First-principles data

At the DFT-r2SCAN level, Cu5Au3 [Cmmm] shows a lattice constant a of 7.473 Å, a lattice constant b of 7.724 Å, a lattice constant c of 3.833 Å, a density of 13.64 g/cm³, a mean distance to the nearest neighbour of 2.638 Å and a shortest distance from Cu to its first shell of neighbours of 2.609 Å.
According to DFT-r2SCAN, Si3Se4 [Pbam] (-1.6% [010] uniaxial strain) has a lattice constant a of 7.997 Å, a lattice constant b of 10.50 Å, a lattice constant c of 3.618 Å, a density of 4.373 g/cm³, a mean distance to the nearest neighbour of 2.469 Å and a shortest distance from Si to its first shell of neighbours of 2.454 Å.
According to DFT-r2SCAN, ordered GeS0.25Se0.25Te0.5 [R3m] (pressurized to 3 GPa) has a lattice constant a of 3.983 Å, a lattice constant c of 40.53 Å, a density of 5.875 g/cm³ and a mean distance to the nearest neighbour of 2.687 Å.
According to DFT-r2SCAN, IrRuY [Imma] (ε_biax = +1.5% in the (001) plane) has a lattice constant a of 5.239 Å, a lattice constant b of 5.484 Å, a lattice constant c of 7.490 Å, a density of 11.80 g/cm³, a mean distance to the nearest neighbour of 2.787 Å and a shortest distance from Ir to its first shell of neighbours of 2.665 Å.
According to DFT-r2SCAN, TiMoRu3Ni3 [P4mm] has a lattice constant a of 3.723 Å, a lattice constant c of 7.413 Å, a density of 10.07 g/cm³ and a mean distance to the nearest neighbour of 2.559 Å.
According to DFT-r2SCAN, Pb2Mn2S3Te [Pm] has a lattice constant a of 6.636 Å, a lattice constant b of 4.221 Å, a lattice constant c of 7.858 Å, a density of 5.654 g/cm³, a mean distance to the nearest neighbour of 2.521 Å and a β of the conventional cell of 93.39 °.
At the DFT-r2SCAN level, ordered LiHgP0.5Sb0.5 [R3m] (-0.5% [1-100] uniaxial strain) shows a lattice constant a of 4.521 Å, a lattice constant c of 22.24 Å, a density of 7.159 g/cm³, a mean distance to the nearest neighbour of 2.677 Å, a shortest distance from Hg to its first shell of neighbours of 2.617 Å and a longest distance from Hg to its first shell of neighbours of 3.152 Å.
At the DFT-r2SCAN level, ordered Sn0.125Si0.875 [Amm2] (+2.25% [001] uniaxial strain) shows a lattice constant a of 3.920 Å, a lattice constant b of 7.849 Å, a lattice constant c of 11.42 Å, a density of 2.979 g/cm³, a mean distance to the nearest neighbour of 2.389 Å and a shortest distance from Si to its first shell of neighbours of 2.340 Å.
According to r2SCAN+D3(BJ), ordered In0.75Ga0.25Se [R3m] (ε_biax = -1.5% in the (0001) plane) has a lattice constant a of 3.892 Å, a lattice constant c of 50.68 Å, a density of 5.470 g/cm³, a mean distance to the nearest neighbour of 2.586 Å, a shortest distance from Ga to its first shell of neighbours of 2.502 Å and a longest distance from Ga to its first shell of neighbours of 2.613 Å.
At the DFT-HSE06 level, ordered In0.2Ga0.6Al0.2N [R3m] (ε_biax = -1.6% in the (0001) plane) shows a lattice constant a of 3.174 Å, a lattice constant c of 40.09 Å, a density of 5.995 g/cm³, a mean distance to the nearest neighbour of 1.934 Å, a shortest distance from Ga to its first shell of neighbours of 1.914 Å and a longest distance from Ga to its first shell of neighbours of 1.951 Å.
When AlLiSi (F-43m) is measured, a = 5.931 Å (diffraction). According to DFT-r2SCAN, half-Heusler AlLiSi has a lattice constant a of 5.910 Å, a density of 1.995 g/cm³ and a mean distance to the nearest neighbour of 2.559 Å.
At the DFT-r2SCAN level, Cu2ZnSnSe3Te [Cm] (+2.4% biaxial strain in the (001) plane) shows a lattice constant a of 8.430 Å, a lattice constant b of 8.366 Å, a lattice constant c of 7.030 Å, a density of 5.641 g/cm³, a mean distance to the nearest neighbour of 2.476 Å and a shortest distance from Zn to its first shell of neighbours of 2.493 Å.
According to DFT-r2SCAN, TiAu2 [P2/m] has a lattice constant a of 4.253 Å, a lattice constant b of 3.936 Å, a lattice constant c of 6.531 Å, a density of 14.19 g/cm³, a mean distance to the nearest neighbour of 2.816 Å and a mean distance from Au to its 12 nearest neighbours of 2.907 Å.
According to DFT-r2SCAN, CaCdCu4O6 [Pmm2] (+3% biaxial strain in the (100) plane) has a lattice constant a of 3.970 Å, a lattice constant b of 10.31 Å, a lattice constant c of 3.661 Å, a density of 5.569 g/cm³, a mean distance to the nearest neighbour of 1.948 Å and a longest distance from Cu to its first shell of neighbours of 1.992 Å.
At the r2SCAN+D3(BJ) level, ordered InTe0.25Se0.5S0.25 [Cm] (ε_biax = -3% in the (100) plane) shows a lattice constant a of 17.66 Å, a lattice constant b of 3.941 Å, a lattice constant c of 6.810 Å, a density of 5.502 g/cm³, a mean distance to the nearest neighbour of 2.602 Å and a shortest distance from Se to its first shell of neighbours of 2.606 Å.
As measured, CaSiF6 (R-3) has a = 5.35, c = 13.583 Å (laboratory powder X-ray diffraction). As measured, CaSiF6 (phase not stated) has a density of 2.66 g/cm³ (291 K). At the DFT-r2SCAN level, calcium fluosilicate [R-3] shows a lattice constant a of 5.219 Å, a lattice constant c of 13.74 Å, a density of 2.800 g/cm³ and a mean distance to the nearest neighbour of 1.763 Å.
Experiment gives Ta2O5 (phase not stated) a density of 8.2 g/cm³ (given as specific gravity). According to DFT-HSE06, ditantalum pentoxide [Cmmm] has a lattice constant a of 3.836 Å, a lattice constant b of 13.02 Å, a lattice constant c of 3.849 Å, a density of 7.634 g/cm³, a mean distance to the nearest neighbour of 1.931 Å and a shortest distance from Ta to its first shell of neighbours of 1.897 Å.
At the DFT-r2SCAN level, Sc2MgGeO6 [P-3m1] (ε_biax = +1.6% in the (0001) plane) shows a lattice constant a of 3.262 Å, a lattice constant c of 12.95 Å, a density of 3.937 g/cm³, a mean distance to the nearest neighbour of 1.980 Å, a shortest distance from O to its first shell of neighbours of 1.887 Å and a longest distance from O to its first shell of neighbours of 2.049 Å.
At the DFT-r2SCAN level, PbSr3Se4 [P4/mmm] (ε_biax = +0.5% in the (001) plane) shows a lattice constant a of 4.440 Å, a lattice constant c of 12.51 Å, a density of 5.295 g/cm³, a mean distance to the nearest neighbour of 3.116 Å, a shortest distance from Sr to its first shell of neighbours of 3.100 Å and a longest distance from Sr to its first shell of neighbours of 3.152 Å.
At the DFT-r2SCAN level, ordered Sc0.25Ga0.25Al0.5N [P3m1] (-1% [0001] uniaxial strain) shows a lattice constant a of 3.225 Å, a lattice constant c of 10.30 Å, a density of 4.022 g/cm³, a mean distance to the nearest neighbour of 1.925 Å, a shortest distance from Sc to its first shell of neighbours of 2.008 Å and a longest distance from Sc to its first shell of neighbours of 2.149 Å.
At the DFT-HSE06 level, RbBrF [I4/mmm] shows a lattice constant a of 4.088 Å, a lattice constant c of 19.83 Å, a density of 3.696 g/cm³, a mean distance to the nearest neighbour of 2.542 Å and a mean distance from Br to its 2 nearest neighbours of 2.427 Å.
According to DFT-r2SCAN, Ga2AlP2Sb [I-4m2] (at 4.5 GPa) has a lattice constant a of 3.957 Å, a lattice constant c of 16.66 Å, a density of 4.458 g/cm³, a mean distance to the nearest neighbour of 2.388 Å, a shortest distance from Sb to its first shell of neighbours of 2.545 Å and a longest distance from Sb to its first shell of neighbours of 2.545 Å.
According to DFT-r2SCAN, SnNbZr [I4/mmm] (ε_biax = +1% in the (110) plane) has a lattice constant a of 4.058 Å, a lattice constant c of 15.73 Å, a density of 7.769 g/cm³, a mean distance to the nearest neighbour of 2.890 Å, a shortest distance from Sn to its first shell of neighbours of 2.911 Å and a longest distance from Sn to its first shell of neighbours of 2.989 Å.
According to DFT-r2SCAN, Ca5SrP3At3 [Cm] (pressurized to 6 GPa) has a lattice constant a of 7.295 Å, a lattice constant b of 12.63 Å, a lattice constant c of 7.648 Å, a density of 5.024 g/cm³ and a mean distance to the nearest neighbour of 2.897 Å.